{"formula": "NbSi2C3", "sg": "Imm2", "xc": "DFT (PBEsol)", "lowest optical-branch frequency at the BZ center (negative for an imaginary mode) [cm⁻¹]": 159.0}
{"formula": "cubic BaLu2O4", "sg": "Fd-3m, no. 227", "xc": "DFT (LDA)", "mean atomic volume [Å3/atom]": 16.1}
{"formula": "hexagonal CaGa3Ru2", "sg": "P6/mmm, no. 191", "xc": "DFT (LDA)", "electronic density of states near the Fermi level (within about 0.2 eV) [states/eV per atom]": 0.891}
{"formula": "orthorhombic AlB2InP4", "sg": "Pmm2, no. 25", "xc": "DFT (LDA)", "calculated lowest direct band-gap energy E_dir [eV]": 0.299}
{"formula": "orthorhombic NiO4Ta", "sg": "F222, no. 22", "case": "in the FeTaO4 lattice", "xc": "N12", "calculated band-gap energy [eV]": 0.00}
{"formula": "hexagonal Cu2LaNi3", "sg": "P6/mmm, no. 191", "xc": "MACE-MPA-0 (machine-learned potential)", "E_f [eV/atom]": -0.26, "lab value": "formation enthalpy -128.3 kJ/mol, or -0.2216 eV/atom (298 K)"}
{"formula": "tetragonal SiSnZr4", "sg": "I422, no. 97", "xc": "DFT (PBEsol)", "E_f [eV/atom]": -0.64}
{"formula": "SnGeSi2O8", "sg": "Cmmm", "xc": "hybrid DFT (HSE06)", "calculated band-gap energy [eV]": 4.67}
{"formula": "Mg2PbSe4", "sg": "I-42m", "xc": "DFT (r2SCAN)", "remark": "doubtful", "one-third of the trace of the high-frequency dielectric tensor": 6.654, "mean long-wavelength refractive index": 2.580}
{"formula": "tetragonal AuCuPd", "sg": "I4mm, no. 107", "xc": "EAM (force field)", "remark": "doubtful: it relaxed to a cell whose proportions differ from the given one's by over 8%", "incompressibility [GPa]": 152}
{"formula": "trigonal Fe2O6Sr", "sg": "P-31m, no. 162", "xc": "DFT (r2SCAN)", "remark": "not the ground state; doubtful", "electron effective mass m* [m_e]": 3.05}
{"formula": "orthorhombic As3BiPd4Zr3", "sg": "I222, no. 23", "xc": "DFT (PBEsol)", "mean atomic volume [Å3/atom]": 20.9}
{"formula": "cubic Cu2LaSc", "sg": "Fm-3m, no. 225", "xc": "DFT (PBEsol)", "remark": "doubtful", "mean carrier speed at the Fermi energy [10⁵ m/s]": 2.916}
{"formula": "hexagonal Ag5Sn", "sg": "P-62m, no. 189", "case": "(0001) in-plane biaxial strain of -2%", "xc": "hybrid DFT (HSE06)", "electronic density of states near the Fermi level (within about 0.2 eV) [states/eV per atom]": 0.269, "half-trace of the in-plane stress tensor (compression negative) [GPa]": -3.641}
{"formula": "trigonal MgO6Zn5", "sg": "P31m, no. 157", "xc": "DFT (PBEsol)", "remark": "doubtful", "ε(0)": 9.2}
{"formula": "tetragonal Ta3W2Zr", "sg": "P4/mmm, no. 123", "case": "in the Ta3NbW2 lattice", "xc": "DFT (r2SCAN)", "calculated band-gap energy [eV]": 0.00}
{"formula": "rhombohedral CdHgSe4Zn2", "sg": "R3m, no. 160", "xc": "DFT (r2SCAN)", "reciprocal of the direction-averaged inverse hole effective mass [m_e]": 0.196}
{"formula": "ZrTi2VN4", "sg": "R3m", "xc": "DFT (r2SCAN)", "electronic density of states near the Fermi level (within about 0.2 eV) [states/eV per atom]": 0.496}
{"formula": "trigonal Ba3Nb2O9Sr", "sg": "P-3m1, no. 164", "xc": "r2SCAN+D3(BJ)-ATM", "maximum phonon frequency at Γ (simulation cell) [cm⁻¹]": 836.2}
{"formula": "monoclinic Pb5SnTe6", "sg": "C2/m, no. 12", "case": "(100) in-plane biaxial strain of +0.75%", "xc": "r2SCAN+rVV10", "E(ε) − E(0) [meV atom⁻¹]": 0.760, "half-trace of the in-plane stress tensor (compression negative) [GPa]": 0.475}
{"formula": "monoclinic AuPS2", "sg": "Cm, no. 8", "case": "uniaxial strain ε = +1.6% along [001]", "xc": "PET-OMAD-S+D3(BJ) (machine-learned potential)", "remark": "without LO-TO splitting", "highest optical phonon frequency at Γ [cm⁻¹]": 624}
{"formula": "tetragonal AuBa2NaO4", "sg": "P4/mmm, no. 123", "xc": "DFT (PBEsol)", "incompressibility [GPa]": 84}
{"formula": "orthorhombic BeSeTe4Zn4", "sg": "Imm2, no. 44", "case": "(001) in-plane biaxial strain of -0.75%", "xc": "DFT (r2SCAN)", "E(ε) − E(0) [meV atom⁻¹]": 0.710, "half-trace of the in-plane stress tensor (compression negative) [GPa]": -0.589}
{"formula": "epsilon-InSe", "xc": "r2SCAN+D3(BJ)", "lattice parameter a [Å]": 4.023, "c [Å]": 16.87, "mass density [g/cc]": 5.443, "mean nearest-neighbor separation [Å]": 2.643, "smallest first-neighbour distance of indium [Å]": 2.643, "longest center-to-vertex distance in the In coordination polyhedron [Å]": 2.786, "lab value": "a = 4.005, c = 16.64 Å (X-ray diffraction); InSe (phase not stated): density 5.55 g/cm³"}
{"formula": "trigonal Au2Ge2MgSr", "sg": "P-3m1, no. 164", "xc": "PET-OMAD-S (machine-learned potential)", "remark": "without LO-TO splitting", "highest optical phonon frequency at Γ [cm⁻¹]": 218}
{"formula": "PdPtS2", "sg": "Pmmm", "xc": "hybrid DFT (HSE06)", "calculated band-gap energy [eV]": 1.01}
{"formula": "monoclinic Al2GaInSb4", "sg": "Cm, no. 8", "xc": "DFT (r2SCAN)", "remark": "doubtful", "ε(0)": 14.0}
{"formula": "monoclinic AgBrI2Sr", "sg": "C2, no. 5", "xc": "DFT (r2SCAN)", "calculated lowest direct band-gap energy E_dir [eV]": 3.344}
{"formula": "cubic BiLiRuZr", "sg": "F-43m, no. 216", "xc": "DFT (PBEsol)", "electron effective mass m* [m_e]": 0.34}
{"formula": "YSbO4", "sg": "Cmmm", "xc": "vdW-DF-cx", "electron effective mass m* [m_e]": 0.31}
{"formula": "Ga5PSb4", "sg": "R3m", "xc": "DFT (r2SCAN)", "remark": "metallic, and in good metals electrons carry most of the heat; the lattice part leaves out scattering by electrons, so may be too high", "lowest optical-branch frequency at the BZ center (negative for an imaginary mode) [cm⁻¹]": 36.52, "average κ_L at 300 K [W/mK]": 17.94, "lattice thermal conductivity κ_⊥ (normal to c) at 300 K [W/mK]": 19.62, "lattice thermal conductivity κ_L along c at 300 K [W/mK]": 14.56, "isotropic average of the lattice thermal conductivity tensor at 300 K in the absence of isotopic disorder [W/mK]": 18.30}
{"formula": "Ca2CdO3", "sg": "Immm", "xc": "Hartree-Fock", "calculated lowest direct band-gap energy E_dir [eV]": 12.39}